Calculated properties

Cs2RbScF6 in Fm-3m; HSE06; calculated smallest direct band-gap energy E_g,dir: 8.82 eV; calculated fundamental gap including spin–orbit effects: 8.81 eV
triclinic Co2SrCsBr8 in P-1; HSE06; calculated smallest direct band-gap energy E_g,dir: 1.01 eV
monoclinic AgNaCsBr3 in P21/m; r2SCAN+rVV10; calculated smallest direct band-gap energy E_g,dir: 2.89 eV
rhombohedral Tc2SrO8 in R-3; HSE06; calculated smallest direct band-gap energy E_g,dir: 4.69 eV; calculated fundamental gap including spin–orbit effects: 4.65 eV
CrRh2S4 in P4122; HSE06; calculated smallest direct band-gap energy E_g,dir: 0.18 eV
cubic CrMg6O8 in Fm-3m; HSE06; calculated smallest direct band-gap energy E_g,dir: 2.88 eV
hexagonal Ag2Sr2AsP in P-6m2; HSE06; calculated smallest direct band-gap energy E_g,dir: 0.60 eV; calculated fundamental gap including spin–orbit effects: 0.57 eV
MgGeN2 in I-42d; GW (G0W0 from r2SCAN); calculated smallest direct band-gap energy E_g,dir: 4.43 eV; QP weight at the VBM: 0.78; Z(CBM): 0.82; calculated fundamental gap including spin–orbit effects: 4.43 eV; calculated direct band gap with SOC: 4.43 eV [measured: MgGeN2 (Pna21): band gap = 4.28 eV (film, optical transmittance)]
NaCdVCl6 in P-31c; HSE06; calculated smallest direct band-gap energy E_g,dir: 3.01 eV
monoclinic ZrLuF7 in P21; r2SCAN; calculated smallest direct band-gap energy E_g,dir: 6.50 eV
monoclinic AlKP4O12 in C2/m; HSE06; calculated smallest direct band-gap energy E_g,dir: 7.26 eV; calculated fundamental gap including spin–orbit effects: 7.26 eV
orthorhombic Tl3I2Br in Immm; r2SCAN+rVV10; calculated smallest direct band-gap energy E_g,dir: 2.21 eV; calculated fundamental gap including spin–orbit effects: 1.90 eV
monoclinic C9H6OS in Pc; HSE06; calculated smallest direct band-gap energy E_g,dir: 3.53 eV; calculated fundamental gap including spin–orbit effects: 3.53 eV
monoclinic C7H12O10SZn in Cc; HSE06; calculated smallest direct band-gap energy E_g,dir: 4.29 eV; calculated fundamental gap including spin–orbit effects: 4.29 eV
C32H30N10O4S2 in P-1; HSE06; calculated smallest direct band-gap energy E_g,dir: 3.01 eV; calculated fundamental gap including spin–orbit effects: 2.99 eV
triclinic C14H4Br10 in P-1; HSE06; calculated smallest direct band-gap energy E_g,dir: 3.59 eV; calculated fundamental gap including spin–orbit effects: 3.46 eV
tetragonal Os2SrF11 in I4/mcm; HSE06; calculated smallest direct band-gap energy E_g,dir: 0.64 eV
LaN in Pmmn; HSE06; calculated smallest direct band-gap energy E_g,dir: 0.95 eV; calculated fundamental gap including spin–orbit effects: 0.83 eV
cubic SrRbCl3; HSE06; calculated smallest direct band-gap energy E_g,dir: 6.22 eV; calculated fundamental gap including spin–orbit effects: 5.98 eV
orthorhombic VAg5S4F2 in Amm2; HSE06; calculated smallest direct band-gap energy E_g,dir: 1.35 eV; calculated fundamental gap including spin–orbit effects: 1.09 eV
cubic MgLiAs in F-43m; HSE06; calculated smallest direct band-gap energy E_g,dir: 2.50 eV; calculated fundamental gap including spin–orbit effects: 1.85 eV
orthorhombic CH3CsN2O in P212121; HSE06; calculated smallest direct band-gap energy E_g,dir: 5.82 eV; calculated fundamental gap including spin–orbit effects: 5.82 eV
monoclinic Ca4LaO(BO3)3 (lanthanum calcium oxoborate) in Cm; GW (G0W0 from r2SCAN); calculated smallest direct band-gap energy E_g,dir: 7.19 eV; QP weight at the VBM: 0.79; Z(CBM): 0.86; calculated fundamental gap including spin–orbit effects: 7.19 eV; calculated direct band gap with SOC: 7.19 eV
monoclinic SrSiP2O8 in C2/m; HSE06; calculated smallest direct band-gap energy E_g,dir: 7.64 eV; calculated fundamental gap including spin–orbit effects: 7.49 eV